Formula; Symmetry; Case; Theory; Remark; K0 [GPa]; lab value
Pb2F2ClBr; P4mm; -; PBE; -; 33; -
AuCuSnBi; P3m1; -; MACE-MPA-0 (machine-learned potential); -; 69; -
fcc cobalt metal; -; -; PBE; doubtful; 254; bulk modulus = 187 GPa (fcc)
YGa2AlO6; Cm; -; SevenNet-0 (machine-learned potential); -; 138; -
TaNb5C2N4; C2/m; -; PET-OMAD-S (machine-learned potential); -; 294; -
BiSbS3; R3m; -; PET-MAD-S 1.6+D3(BJ) (machine-learned potential); -; 40; -
Ta10Ge3Si3; Fmm2; -; MACE-MPA-0 (machine-learned potential); -; 251; -
Li2TaSbO6; R3; -; PBE; -; 138; -
CdMn2ZnTe4; Pm; -; MACE-MPA-0 (machine-learned potential); -; 38; -
NbSiC2; P3m1; -; PET-OMat-S (machine-learned potential); -; 188; -
In4Al2N3Sb3; Cm; -; SevenNet-l3i5 (machine-learned potential); -; 39; -
Sr2TiNbO6; P4/mmm; -; SevenNet-0 (machine-learned potential); -; 165; -
HfZrNb2O8; Pmm2; -; PET-OMat-S (machine-learned potential); -; 162; -
Sc3BSn; Pm-3m; -; PBEsol; -; 89; -
Nb (columbium); Im-3m; -; vdW-DF-cx; -; 188; bulk modulus = 169 GPa (bcc)
Ga5P2As2Sb; Imm2; -; GFN1-xTB (tight binding); -; 61; -
Sc2PCl3; P4/mmm; -; PET-MAD-S 1.6 (machine-learned potential); -; 67; -
CoRu3Si8; Pmmm; -; MACE-MPA-0 (machine-learned potential); doubtful: it relaxed to a cell whose proportions differ from the given one's by over 8%; 175; -
B2NP; P-6m2; in the unit cell of B2NAs; LDA; -; 69; -
HgInGaTe4; I-4; -; PBE; -; 22; -
TaWMo4P6; Pmm2; -; PET-MAD-S 1.6 (machine-learned potential); -; 197; -
rock-salt magnesium selenide; Fm-3m; -; PBE; -; 61; bulk modulus = 62.8 GPa (powder, energy-dispersive X-ray diffraction under pressure)
In2Al2P3Bi; Pm; -; MACE-MPA-0 (machine-learned potential); -; 60; -
ZrGe2SiO8; Cmm2; -; rigid-ion Morse (force field); -; 283; -